Formula & Symmetry & Case & Functional & Remark & Calculated least direct gap [eV] & measured \\
\hline
Ca$_{12}$Al$_{14}$O$_{33}$ & I-4, No. 82 & - & rVV10 & - & 1.47 & Ca12Al14O33 (I-43d): band gap 6.5 eV (undoped insulator, to cage conduction band) \\
Hg2SO4 & P2/c & - & HSE06+D3 & - & 4.21 & - \\
Ba3Sr2Ti5O15 & C2/m & on the r2SCAN structure & GLLB-SC & - & 3.91 & Ba0.6Sr0.4TiO3 (alloy, Pm-3m): smallest direct gap 3.55 eV (film, optical transmission) \\
wolframite InTaO$_{4}$ & - & - & DFT (LDA) & - & 3.91 & - \\
monoclinic KLuW$_{2}$O$_{8}$ & - & - & vdW-DF3-opt2 & - & 3.47 & - \\
α-Li$_{2}$O & - & - & BEEF-vdW & - & 5.34 & - \\
Cs$_{2}$Cd$_{3}$Te$_{4}$ & Ibam, No. 72 & - & PBE0 & - & 3.06 & band gap 2.45 eV (single crystal, direct, undoped) \\
CsCdAuS$_{2}$ & Cmme, No. 67 & on the r2SCAN+rVV10 structure & CAM-B3LYP & - & 6.03 & - \\
BaV$_{2}$O$_{6}$·H$_{2}$O & P2$_{1}$2$_{1}$2$_{1}$, No. 19 & - & r²SCANh & - & 4.53 & - \\
Li$_{2}$EuGeS$_{4}$ & I-42m, No. 121 & - & B3LYP & - & 2.51 & - \\
trirutile MgTa$_{2}$O$_{6}$ & - & - & B3LYP & - & 4.70 & optical gap 4.28 eV (at an unstated temperature, from the absorption edge in transmission, on a single crystal) \\
BaLa$_{2}$In$_{2}$S$_{7}$ & Pbam, No. 55 & on the r2SCAN structure & G₀W₀@r²SCAN & - & 2.64 & - \\
Na2Zn3(SeO3)4 & C2/c & - & revTPSS & - & 3.88 & - \\
anglesite (PbSO4) & Pnma & - & HSEsol & - & 5.86 & - \\
CeRu4P12 & Im-3 & - & optB88-vdW & - & 0.18 & band gap 0.08 eV (filled skutterudite, NMR) \\
half-Heusler HoNiSb & - & on the r2SCAN structure & hybrid DFT (HSE06) & 4f levels left out & 1.54 & - \\